compound & symmetry & system & method & remark & result & lab value \\
\hline
manganese cobalt nickel nitride Mn$_{3}$Co$_{3}$Ni$_{2}$N$_{2}$ & No. 99 & - & optB88-vdW & doubtful: it includes the strain energy of another functional's geometry & formation energy -0.10 eV per atom & - \\
SiGe & Cm & +2.4% uniaxial strain along [010] & rVV10 & - & mean electron effective mass 0.29 electron masses & - \\
magnesium cadmium zinc oxide Mg$_{2}$Cd$_{2}$Zn$_{3}$O$_{7}$ & No. 160 & biaxial ε$_{∥}$ = +2.4%, (0001) plane & DFT (PBE) & doubtful: the gap is so narrow that the bands may be inverted & mean electron effective mass 0.13 electron masses & - \\
yttrium scandium indium nitride Y$_{2}$Sc$_{2}$InN$_{5}$ & No. 160 & - & PET-OMAD-S (machine-learned potential) & - & formation energy -1.52 eV per atom & - \\
intermetallic PdNi$_{3}$Ag$_{2}$Sn$_{2}$ & No. 6 & - & DFT (PBEsol) & doubtful: it includes the strain energy of another functional's geometry & formation energy -0.10 eV per atom & - \\
barium strontium tantalum oxide Ba$_{3}$SrTa$_{2}$O$_{9}$ & No. 164 & under biaxial strain of +1.6% in the (11$\bar{2}$0) plane, other dimensions fixed & DFT (PBEsol) & - & mean distance to the nearest neighbour 2.171 Å; shortest distance from Sr to its first shell of neighbours 2.409 Å; longest distance from Sr to its first shell of neighbours 2.430 Å & - \\
ordered Mg$_{0.25}$Zn$_{0.75}$O & No. 156 & biaxial ε$_{∥}$ = -1.2%, (0001) plane & DFT (PBE) & doubtful & mean electronic relative permittivity 4.370; long-wavelength refractive index (mean over directions) 2.090 & - \\
AgZn2InTe4 & I-42m & - & DFT (PBEsol) & - & lattice constant a 6.237 Å; lattice constant c 12.50 Å; density 5.899 g/cm³; mean distance to the nearest neighbour 2.675 Å & - \\
4H-SiC & P63mc & - & DFT-LDA & - & mean electronic relative permittivity 7.141 & electronic permittivity = 6.78 (4-layer polytype, along c, fit to measured refractive indices) \\
intermetallic CoPt$_{3}$AgCd$_{3}$ & No. 99 & - & PET-OMat-S (machine-learned potential) & - & bulk modulus 112 GPa & - \\
ordered W$_{0.5}$Mo$_{0.5}$O$_{3}$ & No. 99 & biaxial ε$_{∥}$ = +2%, (001) plane & HSE06@PBE & - & theoretical band gap 1.76 eV & - \\
FeB-type TiSi & Pnma & at 5 GPa & DFT (PBE) & - & volume 14.4 Å³ per atom & - \\